vdW-DF-C09 gives Ca_Sr (site 2 of 2) in alpha-SrSiO3 [C2/c, no. 15] (1 in 6) a calculated widest band gap in the vicinity of the Fermi level of 4.719 eV and a calculated highest occupied to lowest unoccupied eigenvalue gap of 4.719 eV.
r²SCAN gives a neutral Sc vacancy in Sc2SeS [P63/mmc] (32-atom cell) a mean outward relaxation of the nearest neighbours around the defect of 0.001 Å and a maximum host-atom displacement of 0.099 Å.
r²SCAN predicts that RhMg2(10-10) surface [P-62m, no. 189] (6.5 Å film) has a density of states N(E) averaged over approximately E_F ± 0.2 eV of 0.406 states/eV per atom.
rMS-RPBEl predicts that Ga_As^{0} (site 3 of 4) in Ga3B5N4As4 [Cm, no. 8] (32-atom cell, from the pure elements) (remark: doubtful: it includes the strain energy of another functional's geometry) has a defect formation energy of 1.04 eV.
HISS gives Zr_Ni^{0} (4-fold site) in Ni7Zr4Ge6 [Im-3m, no. 229] (34-atom cell) a density of states N(E) averaged over approximately E_F ± 0.4 eV of 0.513 states/eV per atom.
HSE06 predicts that BaBF5(100) surface [Pmn2_1, no. 31] (9.9 Å film) has an ionization potential of 9.68 eV.
r²SCAN gives Mg6FePd5In2 [P1] (close pair) a density of states N(E) averaged over approximately E_F ± 0.4 eV of 0.380 states/eV per atom, a spin polarisation in the vicinity of the Fermi level of -10.24 %, a total spin magnetic moment of the cell of 4.392 Bohr magnetons, a maximum local spin moment of 2.666 Bohr magnetons and a binding energy E_b of the defect pair (negative for attraction) of -0.160 eV.
HSE06 gives CuNi2Ru(11-20) surface [P-6m2, no. 187] (5.1 Å film) a density of states N(E) averaged over approximately E_F ± 0.2 eV of 0.305 states/eV per atom, a spin polarisation in the vicinity of the Fermi level of 13.22 % and a maximum local spin moment of 1.865 Bohr magnetons.
r²SCAN predicts that V_Cu^{0} (site 3 of 3) in Cu4Ni3Co [Cmm2, no. 35] (32-atom cell) has a density of states N(E) averaged over approximately E_F ± 0.4 eV of 0.843 states/eV per atom, a spin polarisation in the vicinity of the Fermi level of -59.44 % and a maximum local spin moment of 2.042 Bohr magnetons.
HISS predicts that TiCaN2(100) surface [Pmmn, no. 59] (9.0 Å film) (remark: doubtful: it includes the strain energy of another functional's geometry) has a surface energy of 1.41 J/m².
r²SCAN predicts that V_O^{0} in a sheet of CuAsO2 (32-atom cell) has a separation of the outermost nuclei along the surface normal of 1.644 Å, a mean outward relaxation of the nearest neighbours around the defect of -0.289 Å and a maximum host-atom displacement of 0.522 Å.
LDA gives V_Mg^{0} (site 2 of 3) in Sc4Mg5Ca [P4/mmm, no. 123] (40-atom cell) a density of states N(E) averaged over approximately E_F ± 0.4 eV of 1.101 states/eV per atom.
LDA predicts that Se_Cl (site 2 of 2) in RbCl [R3m, no. 160] (1 in 14) (remark: doubtful: it includes the strain energy of another functional's geometry) has a substitution energy E_sub of 3.81 eV.
SCAN+rVV10 gives Sb4Te3SeBr4 [P3m1] a mixing enthalpy with respect to P3m1 SbTeBr and P3m1 SbSeBr of 3.410 meV/atom.
r2SCAN+rVV10 predicts that O substituting for N (site 2 of 3) in Ca2MoN3 [P-1] (1 in 18) has a calculated widest band gap in the vicinity of the Fermi level of 0.925 eV and a calculated highest occupied to lowest unoccupied eigenvalue gap of 0.000 eV.
r²SCAN gives Al2Pt5Ni [I4/mmm, no. 139] a mean atomic volume of 14.2 Å³ per atom.
r2SCAN+SOC predicts that Nb4O5(001) surface [P4_2/nmc, no. 137] (7.2 Å film) has a calculated energy band gap of 0.00 eV.
PBEsol gives Zn_Ni (site 3 of 4) in GaNi9Sc2 [P4/mmm, no. 123] (1 in 36) (remark: doubtful: two programs disagree under PBEsol) a total spin magnetic moment of the cell of 4.731 Bohr magnetons.
HISS+SOC gives the (010) surface of Na4TlI5 [Immm] (9.9 Å film) a calculated minimum direct band gap of 3.788 eV.
HSE06 gives GaIn4PAs4(010) surface [Cm, no. 8] (4.2 Å film) an average distance from each atom to its closest neighbor of 2.488 Å, a film thickness (nucleus to nucleus) of 2.988 Å and a shortest nearest-neighbor distance of 2.337 Å.
r²SCAN gives F_B in AlB2-type ScB2 [P6/mmm, no. 191] (1 in 16) a unit cell dimension a of 3.167 Å, a unit-cell edge length c of 3.607 Å, a mean dopant–neighbour distance over the 3 closest atoms of 2.097 Å and an atomic volume change ΔΩ/Ω_0 of 3.890 %.
SOGGA predicts that Ga_Sn in SnNi6Se2 [Cm, no. 8] (1 in 4) (remark: doubtful: it includes the strain energy of another functional's geometry) has a substitution energy E_sub of -0.39 eV.
r²SCAN predicts that Sn6CuCo(10-10) surface [R-3, no. 148] (8.8 Å film) has a vacuum work function of 4.22 eV.
r²SCAN gives Ti2Zr2CN3(11-20) surface [R3m, no. 160] (4.7 Å film) a density of states N(E) averaged over approximately E_F ± 0.2 eV of 0.367 states/eV per atom.
PET-OMAD-S (machine-learned potential) gives As_Ge in Ni2BaGe [P6_3/mmc, no. 194] (1 in 8) a substitution energy E_sub of -0.39 eV.
WC predicts that Zr2N2S [P-3m1, no. 164] has a calculated energy band gap of 0.46 eV. Experimentally, Zr2N2S (P63/mmc) has an optical gap of 2.9 eV (film, nanostructure, 99 nm, ellipsometry).
r2SCAN+SOC predicts that Nb_i^{0} in NbRb2Cl6 [Fm-3m, no. 225] (36-atom cell) has a density of states N(E) averaged over approximately E_F ± 0.4 eV of 0.723 states/eV per atom.
TM gives NiAl7Pd6Pt2La4 [P-42m, no. 111] (far pair) (remark: doubtful: it includes the strain energy of another functional's geometry) a binding energy E_b of the defect pair (negative for attraction) of -0.099 eV.
PBEsol gives Cu substituting for Al (site 2 of 5) in CoAl7 [P2/m] (1 in 28) a density of states N(E) averaged over approximately E_F ± 0.4 eV of 0.461 states/eV per atom.
HSEsol predicts that LaYFe2CGe2 [Cm] has a density of states N(E) averaged over approximately E_F ± 0.4 eV of 0.345 states/eV per atom.
r²SCAN gives the (110) surface of Pd5Ag3 [Fmmm] (9.1 Å film) an average distance from each atom to its closest neighbor of 2.747 Å, a film thickness (nucleus to nucleus) of 7.031 Å and a shortest nearest-neighbor distance of 2.709 Å.
HSE06 predicts that V_C^{0} in AgKCO3 [Pcca, no. 54] (24-atom cell) has a calculated highest occupied to lowest unoccupied eigenvalue gap of 1.343 eV and a total spin magnetic moment of the cell of 2 Bohr magnetons.